Simulation summary

| crystal | symmetry | experiment | theory | volume [Å³/atom] |
|---|---|---|---|---|
| HfCl4 | P2/c | volume 27.35 Å³/atom (diffraction) | r²SCAN+D3(BJ) | 26.8 |